Computed values

| Compound | Symmetry | System | Functional | Remark | Result | measured |
|---|---|---|---|---|---|---|
| CuIn3P2Se2 | P-4m2 | - | PET-OMAD-S (machine-learned potential) | without LO-TO splitting | highest Γ-point phonon frequency 325 cm^-1 | - |
| K2CuIrH6 | P-3m1 | - | vdW-DF-cx | - | calculated VBM–CBM gap 1.94 eV | - |
| Sr2AuP | R3m | - | PET-OMAD-S (machine-learned potential) | - | volume 30.3 Å^3/atom | - |
| ordered In0.5Al0.5O | P63/mmc | - | DFT-LDA | - | enthalpy of formation -2.49 eV atom⁻¹ | - |
| PbSbO2I | P21/m | - | DFT (PBEsol) | - | enthalpy of formation -1.19 eV atom⁻¹ | - |
| SrBaNI | P63mc | - | r²SCANh | - | calculated direct gap Eg,dir 2.548 eV | - |
| ordered Na0.5Li0.5TaS2 | P-3m1 | (0001) plane strained biaxially by -1.5% | hybrid DFT (HSE06) | - | lattice strain Δd/d0 of the (0001) planes 0.818 % | - |
| TaIrRhAl | I-4m2 | - | PET-OMAD-S (machine-learned potential) | - | incompressibility 244 GPa | - |
| Cu3ScS4 | Cmmm | - | DFT (r2SCAN) | - | DOS within ~0.2 eV of EF 0.577 states/eV per atom | - |
| CdAlSbSe | R3m | -3% (0001) biaxial strain, out-of-plane dimension fixed | hybrid DFT (HSE06) | - | lowest optical phonon frequency at Γ (imaginary shown as negative) 41.48 cm^-1 | - |
| thortveitite-type scandium pyrogermanate | - | - | hybrid DFT (HSE06) | - | calculated direct gap Eg,dir 6.363 eV | - |
| Ag4TiTe3S | Cm | - | DFT (r2SCAN) | - | volume 27.5 Å^3/atom | - |
| La2TlO4F | C2/m | - | DFT (PBEsol) | - | lowest optical phonon frequency at Γ (imaginary shown as negative) 55.35 cm^-1; orientationally averaged electronic relative permittivity εr,∞ 5.540; mean long-wavelength refractive index 2.354 | - |
| lithium aluminum disulfide | I-42d | - | DFT (PBEsol) | - | elastic stiffness coefficient c13 42.47 GPa; elastic stiffness coefficient c33 62.83 GPa; elastic stiffness coefficient c44 33.75 GPa; isotropic Poisson ratio (VRH) 0.306; polycrystalline longitudinal sound velocity 6.048 km/s; shear sound speed (polycrystalline) 3.200 km/s | - |
| MgIn3 | Pm-3m | - | DFT (r2SCAN) | without LO-TO splitting | highest Γ-point phonon frequency 161 cm^-1 | - |
| ScSb3Ga4O12 | P2 | - | MACE-MPA-0+D3(BJ) (machine-learned potential) | doubtful: the cell and its end members may not have kept one structure | enthalpy of mixing ΔH_mix from the Pcca end members ScGaO3 and SbGaO3 17.68 meV/atom | - |
| AlB2-type YB2 | P6/mmm | - | SCAN | - | DOS within ~0.4 eV of EF 0.295 states/eV per atom | - |
| SrPd2Pt2Ag | Imm2 | - | r²SCAN+SOC | - | DOS within ~0.4 eV of EF 0.566 states/eV per atom; enthalpy of mixing ΔH_mix from the F-43m end members SrPd4Ag and SrPt4Ag -3.359 meV/atom | - |
| sodium bismuth fluoride | P4/mmm | - | DFT-LDA | - | enthalpy of formation -2.86 eV atom⁻¹ | - |
| rutile-type ruthenium dioxide | - | (001) plane strained biaxially by -0.75% | GFN1-xTB (tight binding) | - | E_strain 0.826 meV/atom; mean in-plane stress σ∥ (positive = tensile) -2.263 GPa | - |
| A15 Nb3In | - | P = 6 GPa | r²SCAN+SOC | - | DOS within ~0.2 eV of EF 1.413 states/eV per atom | - |
| Cd4Hg2Se2TeS3 | C2 | - | hybrid DFT (HSE06) | - | enthalpy of formation -0.57 eV atom⁻¹ | - |
| CoNiSi2 | P4mm | - | SevenNet-l3i5 (machine-learned potential) | - | enthalpy of formation -0.50 eV atom⁻¹ | - |
| gallium vanadate | Cmcm | - | DFT (PBEsol) | - | incompressibility 103 GPa | - |
| Ga5N4Sb | Imm2 | - | PET-MAD-S 1.6 (machine-learned potential) | - | enthalpy of formation -0.32 eV atom⁻¹ | - |
| Heusler ScAg2In | - | - | DFT (PBEsol) | - | volume 18.6 Å^3/atom | volume 18.97 Å³/atom (diffraction) |
| La3Ge | Pm-3m | - | mTASK | doubtful | mean magnitude of the group velocity on the Fermi surface 4.429 10⁵ m/s | - |
| Ti4Ga3Si5 | Cm | - | r²SCAN+SOC | doubtful: it includes the strain energy of another functional's geometry | enthalpy of formation -0.49 eV atom⁻¹ | - |
| In2TeS4 | C2/m | - | rVV10 | - | volume 26.7 Å^3/atom | - |
| SrGa2H6 | R3m | - | r²SCAN+rVV10 | doubtful | harmonic mean of the directional hole effective masses 1.132 m₀ | - |
| Sc2CuAgSe4 | Cm | - | r²SCAN+rVV10 | doubtful: it includes the strain energy of another functional's geometry | enthalpy of mixing ΔH_mix from the C2/m end members ScCuSe2 and ScAgSe2 28.06 meV/atom | - |
| Sc2Ru3Ir | R-3m | - | DFT (r2SCAN) | - | volume 16.3 Å^3/atom | - |